Computed values

[r²SCAN+rVV10] vanadium(V) oxyfluoride (No. 9): volumetric mass density = 3.46 g/cm^3, decomposition energy ΔEd (compound minus competing phases) = 24 meV per atom, cohesion energy = 4.95 eV/atom; vs experiment: VOF3 (phase not stated): density = 2.459 g/cm³ (293 K, pycnometry)
[DFT (r2SCAN)] UCoBi2 (P4/nmm): volumetric mass density = 12.23 g/cm^3, cohesion energy = 3.85 eV/atom, total DOS at the Fermi energy = 0.83 per eV per atom
[DFT (r2SCAN)] BaY₂PdO₅ (No. 127): volumetric mass density = 6.68 g/cm^3, decomposition energy ΔEd (compound minus competing phases) = -2 meV per atom, cohesion energy = 6.13 eV/atom
[DFT (r2SCAN)] Ni₂ZrAl (No. 225): mean atomic volume = 14.1 Å³/atom
[DFT (PBEsol)] CoSi2 on Si, type B, 1/3 B in plane 0, doped to 1.95 × 10²⁰ cm⁻³: separation work = 3.22 J/m2, Fermi-level depth (in the slab's own bands) = 0.00 eV
[r²SCAN+rVV10] Na₂PbCl₄ (No. 55): E_f = -1.80 eV/atom
[r²SCAN energies of spin-polarised determinants] NV⁻ center in diamond with Ge at the back site under (−1.4, +0.6, −1)% strain: singlet-minus-triplet energy difference = 0.21 eV
[HSE06 trap levels in a multiphonon trap-assisted tunnelling and Tsu-Esaki device model] threefold F in HfO2, 2 nm on 1.07 nm of SiO2 with a dipole of +0.4 V: decimal logarithm of the gate current per unit area in amperes per square centimetre = -2.70
[DFT (r2SCAN)] BaRh2 (Fd-3m) (remark: the magnetic order is undecided): Fermi-level spin polarization magnitude = 29 %
[our DFT code (LDA)] Ir/AlP(2 ML)/GaP(110): Schottky barrier height for electrons = 1.68 eV, midgap state density (log10) = 13.42 per eV and cm², separation work = 2.42 J/m2
[r²SCAN+rVV10] CsKI₂ (No. 225): volumetric mass density = 4.12 g/cm^3, decomposition energy ΔEd (compound minus competing phases) = 43 meV per atom, cohesion energy = 2.86 eV/atom
[DFT (r2SCAN)] RbAcTiO₄ (No. 14): E_f = -3.22 eV/atom
[DFT (r2SCAN)] CaZnF4 (I41/a): mean atomic volume = 12.7 Å³/atom; vs experiment: volume = 13.00 Å³/atom (diffraction)
[DFT (r2SCAN)] TlNbO₄ (No. 13), (010) slab: electron affinity (EA) from the exchange-correlation functional used for the slab = 4.47 eV, ionization energy calculated with the slab's functional = 7.09 eV
[VASP (PBEsol with hybrid band edges)] As-doped MgTe (10^18 cm⁻³) grown at 600 °C with an anion share of 0.1: log10 hole carrier concentration (cm-3) = 5.282, log10 of the compensating charge density in cm⁻³ = 18, solute supersaturation Δμ = 0.404 eV
[hybrid DFT (HSE06)] titanium oxysulfate (No. 15): calculated energy band gap = 4.27 eV